| Crystal | Symmetry | lab value | Theory | Remark | Atomic volume [A^3/atom] |
|---|---|---|---|---|---|
| SbAsP<sub>2</sub> | P1 | - | LDA | - | 21.3 |
| CuAu-ordered Ga<sub>2</sub>AsP | - | - | rSCAN | - | 21.7 |
| RuRh<sub>2</sub>PtAl<sub>4</sub> | P4mm | - | GGA-PBEsol | - | 13.4 |
| wurtzite SiGe | - | - | MACE-MPA-0 (machine-learned potential) | - | 21.9 |
| Zn2SSe | Pmc21 | - | GGA-PBE | - | 21.9 |
| Hf | Fm-3m | Hf (P63/mmc): volume 22.35 Å³/atom (diffraction) | CHGNet 0.3.0 (machine-learned potential) | - | 22.4 |
| YScPt<sub>2</sub>Bi<sub>2</sub> | P-4m2 | - | GGA-PBEsol | - | 23.4 |
| HYO<sub>2</sub> | Pmn2<sub>1</sub> | - | MACE-MPA-0 (machine-learned potential) | - | 11.8 |
| TiVMnFe | P4mm | - | GGA-PBEsol | - | 11.9 |
| TiCoNi<sub>2</sub>Al<sub>2</sub> | Amm2 | - | GGA-PBEsol | - | 12.2 |
| ZnCd<sub>3</sub>S<sub>4</sub> | P-43m | - | GGA-PBEsol | - | 23.2 |
| wolframite-type MnMoO4 | P2/c | MnMoO4 (C2/m): volume 14.23 Å³/atom (diffraction) | GGA-PBE | not the ground state | 11.5 |
| AlCu | C2/m | - | GGA-PBE | - | 13.8 |
| BaSrS<sub>3</sub> | I4<sub>1</sub>md | - | PET-OMat-S+D3(BJ) (machine-learned potential) | - | 27.1 |
| Ga<sub>4</sub>Te<sub>3</sub>S | Cm | - | rVV10 | - | 29.3 |
| InAg<sub>2</sub>AuO<sub>2</sub> | P2<sub>1</sub>/m | - | SevenNet-0 (machine-learned potential) | - | 18.4 |
| SnC<sub>3</sub>Si<sub>8</sub> | C222 | - | GGA-PBEsol | - | 15.4 |
| Cs<sub>2</sub>H<sub>6</sub>SnO<sub>6</sub> | R-3 | - | LDA | - | 11.5 |
| rock-salt rubidium bromide | - | volume 40.65 Å³/atom (diffraction) | LDA | - | 37.1 |
| InAl<sub>2</sub>P<sub>3</sub> | Imm2 | - | GGA-PBEsol | - | 21.9 |
| GaAlP<sub>2</sub> | I-42d | - | GGA-PBEsol | - | 20.3 |
| L10 NiFe | P4/mmm | volume 11.49 Å³/atom (diffraction) | GGA-PBEsol | - | 10.8 |
| NbW<sub>2</sub>V<sub>3</sub>C<sub>3</sub> | R3 | - | r²SCAN | - | 11.9 |
| BaPbHf<sub>2</sub>O<sub>6</sub> | P4/mmm | - | SevenNet-l3i5 (machine-learned potential) | - | 14.6 |
| Ga2NP | P3m1 | - | GGA-PBEsol | - | 15.5 |
| TaSnSe<sub>4</sub> | P2/m | - | PBE+D3(BJ) | - | 24.1 |
| rock-salt lithium hydride | - | volume 8.16 Å³/atom (diffraction) | SevenNet-0 (machine-learned potential) | - | 8.0 |
| YScCu<sub>2</sub> | P4/mmm | - | PET-MAD-S 1.6 (machine-learned potential) | - | 18.9 |
| Pt<sub>2</sub>HgTe<sub>3</sub> | P-3m1 | - | optB88-vdW | - | 25.7 |
| Cs2AgSbCl6 double perovskite | Fm-3m | volume 30.32 Å³/atom (213 K, diffraction) | GGA-PBEsol | - | 29.6 |
| r-BN | R3m | BN (F-43m): volume 5.91 Å³/atom (diffraction) | LDA | - | 8.6 |
| AgInTe<sub>2</sub> (silver indium ditelluride) | I-42d | volume 33.02 Å³/atom (diffraction) | WC | - | 33.7 |